Compound	Symmetry	Case	expt.	Method	Volume [Å³/atom]
cuprostibite (Cu2Sb)	-	-	volume 16.28 Å³/atom (diffraction)	optB88-vdW	16.8
Sr2PdSe	R-3m	-	-	DFT-PBEsol	29.2
A15 Ta3Au	Pm-3n	-0.5% uniaxial strain along [001]	unstrained Ta3Au (Pm-3n): volume 17.78 Å³/atom (diffraction)	DFT-HSE06	17.7
AgYTe2	R3m	-	-	DFT-PBEsol	33.9
zinc blende ZnS	F-43m	-	volume 19.78 Å³/atom (diffraction)	DFT-PBEsol	19.2
AgZn2AlS4	I-42m	-	-	DFT (LDA)	19.7
ZrSn3SSe7	P3m1	-	-	rVV10	26.4
Ba3Lu2O7	I4/mmm	(110) plane strained biaxially by -1%	-	MACE-MPA-0 (machine-learned potential)	17.1
AgCuZnAl	P4mm	-	-	MS-PBEl	14.2
ZrNi6Al	P4/mmm	-1.5% biaxial strain in the (110) plane	-	DFT-HSE06	11.6
BeCdO2	I-42d	-	-	mBEEF	10.6
Ga2AlN3	P3m1	-	-	PET-MAD-S 1.6 (machine-learned potential)	11.1